Calculated properties

r2SCAN+U gives Li3VO4 (Cmcm) a cell volume per atom of 10.9 A^3/atom. Measurements on Li3VO4 (Pmn21) find a volume of 10.65 Å³/atom (diffraction).

r2SCAN+U predicts that MnO8RuSr4 (No. 65) has a cell volume per atom of 13.7 A^3/atom.

DFT (r2SCAN) predicts that BCu2Li10N5 (No. 12) has a cell volume per atom of 12.3 A^3/atom.

r2SCAN+rVV10 predicts that LaNa2SbSe4 (No. 10) has a cell volume per atom of 26.7 A^3/atom.

DFT (r2SCAN) predicts that K2BiNbO6 (Amm2) has a cell volume per atom of 13.8 A^3/atom.

DFT (r2SCAN) gives MgO4Ti2 (No. 63) a cell volume per atom of 9.8 A^3/atom.

DFT (r2SCAN) gives ZnBe4O5 (I-4) a cell volume per atom of 7.7 A^3/atom.

r2SCAN+rVV10 predicts that RbSe2Y (No. 166) has a cell volume per atom of 30.2 A^3/atom.

r2SCAN+rVV10 predicts that LiBiTe2 (I41/amd) has a cell volume per atom of 29.6 A^3/atom.

r2SCAN+rVV10 gives MnNaSe2 (No. 6) a cell volume per atom of 24.5 A^3/atom.

DFT (PBE) predicts that Ca2N3Nb (No. 12) has a cell volume per atom of 13.0 A^3/atom.

r2SCAN+rVV10 predicts that CsCu2I3 (No. 63) has a cell volume per atom of 34.2 A^3/atom. Measurements on it find a volume of 34.94 Å³/atom (diffraction).

DFT (r2SCAN) gives Ba3GaGeH5 (No. 160) a cell volume per atom of 21.0 A^3/atom.

DFT (PBE) gives lithium indium oxide (LiInO2) (No. 122) a cell volume per atom of 13.4 A^3/atom.

r2SCAN+rVV10 gives GeS3Th (No. 62) a cell volume per atom of 26.4 A^3/atom.

DFT (r2SCAN) predicts that CoSe2V (No. 115) has a cell volume per atom of 21.5 A^3/atom.